Simulation summary

At the PBE level, SrCuSn2 (Cmcm) shows an E_form of -0.4 eV atom⁻¹.
According to r2SCAN0, Rb2LiAlF6 (P-3m1) has an atomic volume of 13 Å3/atom.
At the r2SCAN+rVV10 level, K2Al2As2O7 (Imm2) shows a mass density of 2.97 g cm⁻³ and a cohesive energy E_c of 5.04 eV atom⁻¹.
According to r2SCAN+rVV10, CrSI (Pmmn) has a mass density of 4.56 g cm⁻³, a decomposition energy (negative if stable) of 11 meV/atom and a cohesive energy E_c of 3.62 eV atom⁻¹.
At the r2SCAN+U linear response, Monte Carlo level, Fe2CrO3F3 (R-3) (transition: Néel) shows a T_N (linear response) of 375 K.
At the r2SCAN level, NiPd (P4/nmm) shows a magnetic moment per atom of 0.6 μ_B/atom.
According to HSEsol, K10Pd5Cl24 (P4/mmm) has a theoretical E_g of 1.1 eV.
At the r2SCAN level, Cu3MnRu4O12 (Im-3) shows an atomic volume of 10 Å3/atom.
At the RPBE level, La(OH)3·5H2O (Cm) (compare: mixture) shows a V_0 (RPBE) of 10.82 Å3/atom and a formation energy computed using the RPBE functional of -1.199 eV atom⁻¹.
At the r2SCAN+rVV10 level, Be2HCl3 (P-31m) shows an atomic volume of 18 Å3/atom.
At the r2SCAN level, Ru4Rh3Pt9 (Pm-3m) shows an atomic volume of 15 Å3/atom.
At the r2SCAN level, LuCu2O4 (I4_1/a) shows an E_form of -1.9 eV atom⁻¹.
According to r2SCAN+U, VO (P4_2/mmc) has a mass density of 4.59 g cm⁻³. When VO (rock-salt, Fm-3m) is measured, the density is 5.758 g/cm³ (287 K).
At the r2SCAN+rVV10 level, Sr2CoO2Br2 (I4/mmm) shows an atomic volume of 19 Å3/atom.
According to r2SCAN, NaMgSb (P4/nmm) has a magnetic moment per atom of 0.0 μ_B/atom.
According to r2SCAN+D4, CuCd(OH)4 (P2_1) has a mass density of 4.54 g cm⁻³ and a decomposition energy (negative if stable) of 47 meV/atom.
According to r2SCAN, Mn3As2 (Ibam) has an atomic volume of 21 Å3/atom.
At the PBE level, Nb8Sb (R-3) shows an E_form of -0.1 eV atom⁻¹.
At the r2SCAN level, Ni2As (P4/nmm) shows an E_form of -0.2 eV atom⁻¹.
According to DD-r2SCANH with spin-orbit coupling, Fr2TaOF5 (Cm) has a difference between the lowest direct and fundamental band gaps (E_dir − E_g) in DD-r2SCANH of 0.04 eV.
At the r2SCAN level, AgUF6 (P4_2/mcm) shows a theoretical smallest direct gap of 1.16 eV.
At the PBEsol level, KTiF4 (P4/mmm) (remark: the magnetic order is undecided) shows a magnetic moment per atom of 0.2 μ_B/atom.
At the r2SCAN level, Li7Ni2As3 (P3m1) shows an atomic volume of 13 Å3/atom.
According to r2SCAN+rVV10, Ba3FeTe5 (P-62m) has a magnetic moment per atom of 0.0 μ_B/atom.
At the r2SCAN+rVV10 level, Be4OF6 (P6mm) shows a magnetic moment per atom of 0.0 μ_B/atom.
At the r2SCAN level, InNbO3 (Fd-3m) shows an atomic volume of 15 Å3/atom.
According to r2SCAN, ordered Ta0.5Nb0.5N (Imm2) has an E_form of -1.3 eV atom⁻¹.
At the HSEsol level, KAgCdS2 (Cmme) shows a theoretical smallest direct gap of 2.92 eV, a mass density of 4.23 g cm⁻³ and a decomposition energy (negative if stable) of 32 meV/atom. In the lab, KAgCdS2 (alloy, P-3m1) shows a band gap of 1.92 eV (diffuse reflectance).
At the r2SCAN+rVV10 level, BaSiF6 (R-3m) shows a magnetic moment per atom of 0.0 μ_B/atom.
At the PBE+D3 level, P2NH3I4 (P1) shows an E_form of -0.1 eV atom⁻¹.
According to r2SCAN linear response, Y2CuO4 (I4/mmm) has a spin-wave bandwidth (linear response) of 581 meV, a Curie-Weiss temperature from linear response of -210 K, a magnon velocity from linear response of 186.1 km/s and a T_N^MFA (linear response) of 515 K.
At the r2SCAN level, MnBe (Pm-3m) shows a highest magnetic moment on any atom of 2.79 μB, a magnetization of 1.59 T, an absolute spin polarisation at the Fermi level of 53 % and an energetic preference for ferromagnetism over the lowest-lying alternative ordering of 53 meV per magnetic atom.